Calculated properties

When NaKHgTe [F-43m] is calculated with DFT-PBEsol, the CBM effective mass is 0.27 m0.

When AgPS [Pnma] (at 3 GPa) is calculated with DFT-PBEsol, the density of states N(E) averaged over approximately EF ± 0.4 eV is 0.067 states/eV per atom.

When K₂GaH₅ [P4/mmm] (on the lattice of K2AlH5) is calculated with HISS (remark: without LO-TO splitting), the highest phonon wavenumber at q = 0 (without LO–TO splitting) is 1524 cm^-1.

When TiHfGa₆ [P4/mmm] is calculated with DFT (LDA), the formation enthalpy is -0.4 eV atom⁻¹.

We ran DFT-PBEsol on Cd₃Cu [Pmm2] (on the lattice of Ag3Cu) (remark: doubtful) and found that its avg. Fermi velocity vF is 13.01 10⁵ m/s.

We ran hybrid DFT (HSE06) on Ca4SbTe2Cl [I4/mmm] and found that its volume per atom is 31 Å³ per atom.

When BPO4 (I-4) is measured, the size of the birefringence is 0.0052 (at 1014 nm). When BPO4 (quartz type, P3121) is measured, the refractive index is 1.642 (at 589 nm). When BPO4 (tetragonal I-4) is measured, the electronic permittivity is 2.7 (single crystal, in the basal plane, 300 K, FTIR reflectivity). We ran DFT (r2SCAN) on BPO₄ [F-43m] and found that its lowest zone-centre optic mode frequency (negative when imaginary) is -191.6 cm^-1, its average high-frequency dielectric constant is 2.194, its polarization-averaged long-wavelength refractive index is 1.481 and its Δn (ne − no) is 0.000.

We ran MEAM (force field) on CoPt₃ [C2/m] (+3.6% biaxial strain in the (001) plane, other dimensions held) and found that its lowest zone-centre optic mode frequency (negative when imaginary) is 81.53 cm^-1.

When Y₂Ni₃P₄ [P-4m2] is calculated with hybrid DFT (HSE06), the density of states N(E) averaged over approximately EF ± 0.2 eV is 0.229 states/eV per atom.

We ran PET-OMAD-S (machine-learned potential) on CaAuAs [P6₃mc] and found that its bulk modulus B is 63 GPa.

When CaO₂ [C2/c] (-3% biaxial strain in the (001) plane) is calculated with r2SCANh, the calculated direct gap Eg,dir is 4.686 eV.

When Zr₄ZnInN₂ [P-6m2] is calculated with DFT (r2SCAN), the density is 7.052 g cm⁻³, the mean distance to the closest neighbouring atom is 2.456 Å, the unit cell dimension a is 3.295 Å, the lattice constant c is 14.35 Å and the average of the 3 shortest interatomic distances from the Zr site is 2.269 Å.